Calculated properties

r2SCAN+rVV10 gives K2TcI6 [Fm-3m] a calculated Eg (direct) of 0.94 eV.
r2SCAN meta-GGA predicts that thallium telluride (Tl5Te3) [I4/mcm, #140] has a mass per unit volume of 8.87 g/cm^3, an energy above the lowest-energy combination of other phases of -12 meV/atom, an E_coh of 2.50 eV per atom and a Fermi-level density of states of 0.324 per eV per atom. Experimentally, Tl5Te3 (I4/mcm) has a density of 9.29 g/cm³ (Cr5B3 type, X-ray density, X-ray diffraction).
vdW-DF-cx gives magnesium zinc tin antimonide (Mg4ZnSnSb2) [R3m, #160] a formation energy per atom of -0.2 eV per atom.
DFT (PBE) gives MgGe2F6 [Pnnm] a mass per unit volume of 2.58 g/cm^3, an energy above the lowest-energy combination of other phases of -23 meV/atom and an E_coh of 4.36 eV per atom.
r2SCAN meta-GGA gives sodium iron chromium oxide (NaFeCr2O8) [C2/m, #12] a mass per unit volume of 3.24 g/cm^3, an energy above the lowest-energy combination of other phases of -22 meV/atom and an E_coh of 4.80 eV per atom.
r2SCAN+rVV10 predicts that lithium thallium oxide (LiTlO) [Pmmn, #59] has a work function difference ΔΦ between the two faces of a free-standing layer of 0.00 eV.
r2SCAN meta-GGA gives CrB2 [R-3m] an atomic volume of 8 Å³/atom. As measured, CrB2 (P6/mmm) has a volume of 7.82 Å³/atom (diffraction).
r2SCAN+U gives manganese iron ruthenium oxide (Mn2FeRuO6) [R3, #146] an atomic volume of 11 Å³/atom.